Computed values

Within DFT-PBEsol, LuNiC<sub>2</sub> in P4/nmm, #129 is found to have an energy of formation of -0.34 eV/atom.

Within evGW0@r2SCAN, TiNBr in R-3m, #166 (+0.75% biaxial strain parallel to (0001)) is found to have a theoretical band gap of 1.90 eV.

MnAu<sub>8</sub>Cu<sub>2</sub> in C2/m, #12 (-1.5% biaxial strain parallel to (100)) was studied in DFT-r2SCAN, where its density of states within about 0.4 eV of the Fermi level equals 0.283 states/eV per atom, its spin polarisation near the Fermi level equals -4.45 %, its largest spin moment on one atom equals 4.373 μB, its energy relative to the unstrained cell equals 2.401 meV/atom and its mean in-plane stress, positive in tension equals -1.418 GPa.

Sr<sub>2</sub>LuRuO<sub>6</sub> in P4/mmm, #123 was studied in DFT-PBEsol (remark: not the ground state), where its net moment equals 0.25 μB/atom.

Hf<sub>2</sub>VPb in P4/mmm, #123 was studied in TASK, where its density of states within about 0.2 eV of the Fermi level equals 0.632 states/eV per atom and its mean Fermi velocity equals 3.856 10⁵ m/s.

Within GAM, Cs<sub>2</sub>MnF<sub>2</sub>Br<sub>4</sub> in I4/mmm, #139 (using the Cs<sub>2</sub>MnF<sub>2</sub>Cl<sub>4</sub> cell parameters) is found to have a net moment of 0.34 μB/atom.

Ir<sub>7</sub>Ge in Fm-3m, #225 was studied in SevenNet-l3i5 (machine-learned potential), where its lowest optical phonon at the zone centre (negative if imaginary) equals -30.96 cm⁻¹.

Within rev-vdW-DF2, CuC<sub>2</sub>N<sub>3</sub> in Cmcm, #63 (-2% axial strain in the [001] direction) is found to have a volume of 13.3 Å³/atom.

Within MACE-MPA-0 (machine-learned potential), Zn<sub>3</sub>Ga<sub>3</sub>Si<sub>2</sub>TaO<sub>14</sub> in P321, #150 is found to have an energy of formation of -2.19 eV/atom.

Within rev-vdW-DF2, MoTe<sub>2</sub> in P-6m2, #187 is found to have an energy of formation of -0.24 eV/atom. As measured, MoTe2 (P21/m) has a formation enthalpy of -84 kJ/mol (powder, 298.15 K, quoted from O'Hare and Hope).

AlB<sub>2</sub>NSb<sub>2</sub> in P3m1, #156 was studied in DFT (LDA), where its density of states within about 0.2 eV of the Fermi level equals 0.075 states/eV per atom.

Within TPSS, HfVCSi in R3m, #160 is found to have a theoretical band gap of 0.00 eV.